Simulation summary

Ba (space group Fm-3m) by DFT (r2SCAN) -> average volume per atom 67 A^3/atom [experimental value: Ba (Im-3m): volume = 63.44 Å³/atom (300 K, diffraction)]
potassium chloride (KCl) by DFT (PBEsol) -> average volume per atom 30 A^3/atom [experimental value: volume = 30.94 Å³/atom (diffraction)]
sodium zinc antimonide (NaZnSb) (space group #129) by DFT (PBEsol) -> average volume per atom 24 A^3/atom [experimental value: volume = 24.61 Å³/atom (diffraction)]
stishovite (silica) by SCAN -> average volume per atom 8 A^3/atom [experimental value: volume = 7.75 Å³/atom (diffraction)]
Y4Sb3P (space group #221) by DFT (PBEsol) -> average volume per atom 27 A^3/atom
chalcopyrite NaPN2 (space group #122), (001) biaxial strain, ε = +3% by DFT (PBEsol) -> average volume per atom 11 A^3/atom [experimental value: unstrained NaPN2 (I-42d): volume = 10.78 Å³/atom (diffraction)]
A15 AlMo3, pressurized to 12 GPa by DFT (LDA) -> average volume per atom 14 A^3/atom
InSbNAs (space group P3m1) by DFT (LDA) -> average volume per atom 22 A^3/atom
B3 beryllium selenide, under uniaxial strain of -0.75% in the [111] direction by DFT (r2SCAN) -> average volume per atom 17 A^3/atom
Co2IrTa (space group #123) by TPSS -> average volume per atom 13 A^3/atom
WRu2Al (space group Fm-3m) by DFT (LDA) -> average volume per atom 14 A^3/atom
MoSi2-type Au2Al by CHGNet 0.3.0 (machine-learned potential) (remark: doubtful: it relaxed to a cell whose proportions differ from the given one's by over 8%) -> average volume per atom 17 A^3/atom
AlB2-type yttrium diboride (space group #191) by DFT (PBEsol) -> average volume per atom 12 A^3/atom [experimental value: volume = 11.98 Å³/atom (diffraction)]
NaTaN2 (space group R-3m), -0.8% biaxial strain in the (11-20) plane by DFT (PBEsol) -> average volume per atom 12 A^3/atom
YNi2 (space group Fd-3m) by DFT (PBEsol) -> average volume per atom 15 A^3/atom [experimental value: volume = 15.36 Å³/atom (diffraction)]
RuB2 (space group Fddd) by DFT (PBE) -> average volume per atom 9 A^3/atom [experimental value: RuB2 (Pmmn): volume = 8.97 Å³/atom (diffraction)]
AlBAs2 (space group R3m), at 20 GPa by DFT (PBEsol) -> average volume per atom 15 A^3/atom
gallium arsenide (GaAs), under uniaxial strain of +1.2% in the [110] direction by rSCAN -> average volume per atom 23 A^3/atom [experimental value: unstrained GaAs (F-43m): volume = 22.59 Å³/atom (diffraction)]
HfWCN (space group P3m1) by DFT (PBE) -> average volume per atom 11 A^3/atom
L12 Ir3Hf, (001) biaxial strain, ε = +2.4% by PET-OMAD-S (machine-learned potential) -> average volume per atom 15 A^3/atom [experimental value: unstrained Ir3Hf (Pm-3m): volume = 15.13 Å³/atom (diffraction)]
HgTe (space group F-43m) by PET-MAD-S 1.6 (machine-learned potential) -> average volume per atom 36 A^3/atom [experimental value: volume = 33.85 Å³/atom (diffraction)]
LuRu (space group Pm-3m) by optB88-vdW -> average volume per atom 18 A^3/atom [experimental value: volume = 18.45 Å³/atom (diffraction)]
YScN2 (space group #160) by DFT (PBEsol) -> average volume per atom 16 A^3/atom
tetragonal LaC2 (space group I4/mmm), +1.2% biaxial strain in the (001) plane by WC -> average volume per atom 17 A^3/atom [experimental value: unstrained LaC2 (I4/mmm): volume = 16.95 Å³/atom (diffraction)]